DFT-r2SCAN gives TbS2 [P21/c] (remark: 4f moments left out) a net magnetic moment μ of 0.00 μB/atom.

r²SCAN+U gives orthorhombic Ba₄FeO₈Ta [Cmmm] a formation energy of -2.99 eV atom⁻¹.

DFT-r2SCAN gives Sc2PdAl3 [P63/mmc] a V/N of 17.4 Å3/atom.

DFT-r2SCAN gives barytocalcite Ba₀.₅Ca₀.₅CO₃ a net magnetic moment μ of 0.00 μB/atom.

DFT-r2SCAN gives monoclinic Cr₂F₆Na [C2/c] a theoretical band gap of 0.39 eV.

r²SCAN+rVV10 gives hexagonal CaF₆Hg₂ [P-62m] a net magnetic moment μ of 0.00 μB/atom.

PBE0 predicts that monoclinic CuH₄Mn₂O₁₀Sn₂ [P2₁/c] has a theoretical band gap of 4.03 eV.

DFT-r2SCAN predicts that tetragonal AgAlIn₃Pt [P4/nmm] has a calculated density of 8.68 g/cm3, an energy above the convex hull of competing phases of 36 meV atom⁻¹, a cohesive energy of 3.62 eV atom⁻¹ and a total density of states (TDOS) at EF of 0.34 per eV per atom.

DFT-HSE06 gives LuZn3GaO6 [R3m] a V/N of 12.1 Å3/atom.

r²SCAN+U gives rhombohedral LiMnO₅V [R32] a V/N of 11.5 Å3/atom.

r²SCAN+rVV10 predicts that C3N3Cl3 [C2/c] has a formation energy of -0.04 eV atom⁻¹.

DFT-r2SCAN gives B2 potassium chloride a calculated density of 2.31 g/cm3 and a cohesive energy of 3.26 eV atom⁻¹. As measured, KCl (Fm-3m) has a density of 1.99 g/cm³ (300 K) and a cohesive energy of 3.21 eV per atom.

DFT-r2SCAN gives monoclinic Be₂MgNb₂S₆ [Pm] a formation energy of -1.33 eV atom⁻¹.

DFT-r2SCAN predicts that orthorhombic KNiO₂ [Cmcm] has a calculated density of 3.14 g/cm3 and a cohesive energy of 4.13 eV atom⁻¹.

DFT-HSE06 predicts that rhombohedral BiO₃Sr [R-3] has a V/N of 15.6 Å3/atom. Experimentally, BiO3Sr (P21/c) has a volume of 15.38 Å³/atom (diffraction).

DFT-r2SCAN gives rhombohedral Ba₂MnO₆Ti [R3m] a maximum local magnetic moment of 2.46 Bohr magnetons, a Js of 0.00 T and a min(E_non-FM) − EFM of -32 meV per magnetic atom.

DFT-HSE06 predicts that tetragonal Ba₂NbO₆Tb [I4/m] (remark: 4f levels left out) has a theoretical Eg (direct) of 4.71 eV.

DFT-r2SCAN predicts that orthorhombic Cr₆Ge₆Sc [Amm2] has a V/N of 15.2 Å3/atom.

DFT-HSE06 gives ZrTiSe4 [P2/m] a theoretical band gap of 0.41 eV.

DFT-r2SCAN gives monoclinic BBeFO₂ [P2₁] a calculated density of 2.75 g/cm3, an energy above the convex hull of competing phases of 31 meV atom⁻¹ and a cohesive energy of 6.23 eV atom⁻¹.

HSE06+D3 gives RbSnF3 [R3m] a V/N of 21.0 Å3/atom. In the lab, RbSnF3 (P21/c) shows a volume of 20.64 Å³/atom (296 K, diffraction).

DFT-PBEsol predicts that α-sodium aluminate has a formation energy of -2.59 eV atom⁻¹. Experimentally, NaAlO2 (Pna21) has a formation enthalpy of -1133 kJ/mol (298 K).

r²SCAN+rVV10 gives monoclinic ordered CuI₀.₂₅Br₀.₅Cl₀.₂₅ [Pm] a net magnetic moment μ of 0.00 μB/atom.

DFT-PBE predicts that tetragonal CrErO₄ [I4₁/amd] has a shear modulus of elasticity of 49 GPa and an elastic modulus of 130 GPa.